{"compound": "BGa₃N₂P₂", "space_group": "P4̄m2", "method": "DFT-LDA", "remark": "doubtful: it includes the strain energy of another functional's geometry", "E_f [eV per atom]": -0.38}
{"compound": "F₆NaRh", "space_group": "R3̄", "method": "DFT (PBEsol)", "E_f [eV per atom]": -1.82}
{"compound": "AlCuHg₂S₄", "space_group": "I4̄2m", "method": "DFT-LDA", "E_f [eV per atom]": -0.60}
{"compound": "InMgRhZr", "space_group": "F4̄3m", "method": "HSE06 hybrid DFT", "remark": "doubtful: it includes the strain energy of another functional's geometry", "E_f [eV per atom]": -0.50}
{"compound": "AgAlSTe", "space_group": "I2₁2₁2₁", "method": "DFT-LDA", "remark": "doubtful: it includes the strain energy of another functional's geometry", "E_f [eV per atom]": -0.54}
{"compound": "CaCuGe", "space_group": "P6₃/mmc", "method": "r2SCAN meta-GGA", "remark": "doubtful: it relaxed to a cell whose proportions differ from the given one's by over 8%", "E_f [eV per atom]": -0.49}
{"compound": "AlCu₃Ga₂", "space_group": "P4/mmm", "method": "DFT-LDA", "E_f [eV per atom]": -0.07}
{"compound": "Hf2NbSn", "space_group": "P4/mmm", "method": "PET-OMat-S (machine-learned potential)", "E_f [eV per atom]": -0.26}
{"compound": "KRhSe₂", "space_group": "R3m", "method": "r2SCAN meta-GGA", "E_f [eV per atom]": -0.87}
{"compound": "AgScTe₂", "space_group": "P4̄2₁m", "method": "vdW-DF-C09", "remark": "doubtful: it includes the strain energy of another functional's geometry", "E_f [eV per atom]": -0.76}
{"compound": "Au₂In₄Ni", "space_group": "R3̄m", "method": "SevenNet-0 (machine-learned potential)", "E_f [eV per atom]": -0.18}
{"compound": "ordered Cd₀.₇₅Zn₀.₂₅Te₀.₅S₀.₅", "space_group": "Pmm2", "method": "rSCAN", "remark": "doubtful: it includes the strain energy of another functional's geometry", "E_f [eV per atom]": -0.65}
{"compound": "HfO₈SiZr₂", "space_group": "I4̄2m", "method": "SevenNet-0 (machine-learned potential)", "E_f [eV per atom]": -3.24}
{"compound": "aluminum arsenide", "space_group": "Pa3̄", "method": "DFT-LDA", "remark": "doubtful: it includes the strain energy of another functional's geometry", "E_f [eV per atom]": -0.37, "experimental value": "AlAs (F-43m): formation enthalpy -120 kJ/mol, or -0.61 eV/atom (298 K, thermochemical tables)"}
{"compound": "ordered CdBe₂S₁.₅Se₁.₅", "space_group": "P3m1", "method": "r2SCAN+rVV10", "remark": "doubtful: it includes the strain energy of another functional's geometry", "E_f [eV per atom]": -0.89}
{"compound": "Al₂C₂MoNb₃", "space_group": "P3m1", "method": "WC", "E_f [eV per atom]": -0.50}
{"compound": "Al₅As₆In₂Sb", "space_group": "R3m", "method": "MACE-MPA-0+D3(BJ) (machine-learned potential)", "E_f [eV per atom]": -0.27}
{"compound": "Ba2BiSbO6", "space_group": "R-3", "method": "vdW-DF", "E_f [eV per atom]": -2.16}
{"compound": "K2NiF4-type Rb2ZnF4", "space_group": "I4/mmm", "method": "AM05", "E_f [eV per atom]": -2.71}
{"compound": "Zn2InGa", "space_group": "P4/mmm", "method": "r2SCAN+rVV10", "E_f [eV per atom]": 0.14}
{"compound": "Al₂GaPt₉", "space_group": "P3̄m1", "method": "PET-OMat-S (machine-learned potential)", "E_f [eV per atom]": -0.61}
{"compound": "N₃Ta₂W", "space_group": "Amm2", "method": "optB86b-vdW", "E_f [eV per atom]": -1.01}
{"compound": "RhSY", "space_group": "F4̄3m", "method": "rSCAN", "E_f [eV per atom]": -1.18}
{"compound": "CaHfF6", "space_group": "Fm-3m", "method": "HSE06 hybrid DFT", "remark": "doubtful", "E_f [eV per atom]": -4.05}
{"compound": "GeMoO₄", "space_group": "I4₁md", "method": "r2SCAN meta-GGA", "E_f [eV per atom]": -1.88}
{"compound": "Cu₄Pt₅", "space_group": "I4/mmm", "method": "AM05", "remark": "doubtful: it includes the strain energy of another functional's geometry", "E_f [eV per atom]": -0.08}
{"compound": "Au4In3", "space_group": "I4/mmm", "method": "PET-OMat-S (machine-learned potential)", "E_f [eV per atom]": -0.15}
{"compound": "ordered Mg₀.₈Hg₀.₂S", "space_group": "R3m", "method": "BLYP", "E_f [eV per atom]": -1.39}
{"compound": "AgCaCoH₆", "space_group": "F4̄3m", "method": "DFT (PBEsol)", "E_f [eV per atom]": -0.31}
{"compound": "Mg6HgSe3Te4", "space_group": "R3m", "method": "DFT-LDA", "E_f [eV per atom]": -0.84}
{"compound": "W2RuNi", "space_group": "I4/mmm", "method": "HSE06 hybrid DFT", "E_f [eV per atom]": 0.06}
{"compound": "Ca₂Te₃Zn", "space_group": "P3̄m1", "method": "DFT (PBEsol)", "E_f [eV per atom]": -1.09}